Calculated properties

According to r2SCAN+rVV10, Cs4AuICl2 (space group I4/mmm, no. 139) has an electrons per atom (filled shells, Cs 5p) of 6.0, a band centre from the valence band top (filled shells, Cs 5p) of -7.47 eV, an electrons per atom (filled shells, Au 5d) of 10, a band centre from the valence band top (filled shells, Au 5d) of -1.36 eV, an electrons per atom (filled shells, I 5p) of 5.7 and a band centre from the valence band top (filled shells, I 5p) of -1.28 eV.
According to r2SCAN, Nb2Ni2Au (space group P4/mbm, no. 127) has a mean Bader charge (Nb) of 1.32 e, a mean Bader charge (Ni) of -0.81 e and a mean Bader charge (Au) of -1.02 e.
At the r2SCAN level, ZrCuGaGe (space group P4/nmm, no. 129) shows an interband ε2 (3 eV) of 16 and an interband ε2 (5 eV) of 9.9.
According to r2SCAN, TaIrCuAl (space group F-43m, no. 216) has a calculated least direct gap of 1.16 eV and a calculated band gap with spin-orbit coupling of 0.30 eV.
According to r2SCAN, WNiPt6 (space group I4/mmm, no. 139) has a resistivity times mean free path along worst axis of 11.9 ×10⁻¹⁶ Ω m².
At the r2SCAN level, PdTe2 (space group Pa-3, no. 205) shows a volume of 24.7 Å³ per atom. When PdTe2 (P-3m1) is measured, the volume is 23.90 Å³/atom (113 K, diffraction).
At the r2SCAN+rVV10 level, ordered CaTe0.5S0.5 (space group P6_3/mmc, no. 194) shows a hole mass (in the ab plane) of 0.53 m_e and a hole mass (along c) of 1.3 m_e.
At the r2SCAN+rVV10 level, Rb3CeSc2S6 (space group C2/m, no. 12) shows a volume of 25.9 Å³ per atom.
According to r2SCAN, La2Ni3RuP4 (space group P-4m2, no. 115) has a quadrupole coupling size (Ru) of 88.4 MHz and a highest NQR line (Ru) of 26.5 MHz.
According to HSE06, FrPtTl (space group C2/m, no. 12) has a calculated band gap of 0.00 eV.
At the r2SCAN level, La6MgRu2 (space group C2/m, no. 12) shows an elastic constant (C11) of 53.0 GPa, an elastic constant (C12) of 42.6 GPa, an elastic constant (C13) of 13.0 GPa, an elastic constant (C22) of 61.2 GPa, an elastic constant (C23) of 15.0 GPa and an elastic constant (C33) of 67.0 GPa.
At the r2SCAN level, LiSr2SiO4F (space group P21/m) shows a hole mass (along b) of 1.1 m_e, a hole mass (along [101]) of 3.1 m_e and a hole mass (at 3° from [10−1]) of 44 m_e.
At the r2SCAN level, Pd5GaSb (space group P4/mmm, no. 123) shows a nearest neighbours (Pd–Sb) of 2.66 Å, a nearest neighbours (Pd–Ga) of 2.73 Å and a nearest neighbours (Pd–Pd) of 2.73 Å.
At the r2SCAN+rVV10 shifted to the HSE06 gap level, NaCl5 (space group Cm) shows a refractive index at long wavelengths of 1.83, an electronic permittivity of 3.36, a refractive index at 589 nm of 1.91, a birefringence at long wavelengths of 0.762, a birefringence at 589 nm of 0.905 and an onset of direct absorption at 1 per μm of 3.40 eV.
According to r2SCAN, Rh3Cu4 (space group I4/mmm, no. 139) has a resistivity times mean free path along worst axis of 22.5 ×10⁻¹⁶ Ω m².
According to r2SCAN+rVV10, the 119Sn Mössbauer spectrum of TlCrSnBr6 (space group P312) has an isomer shift against CaSnO3 or SnO2 (Sn) of 4.22 mm/s, a quadrupole splitting (Sn) of -0.23 mm/s, a field gradient Vzz (Sn) of 2.83 ×10²¹ V/m² and a field gradient's asymmetry (Sn) of 0.03.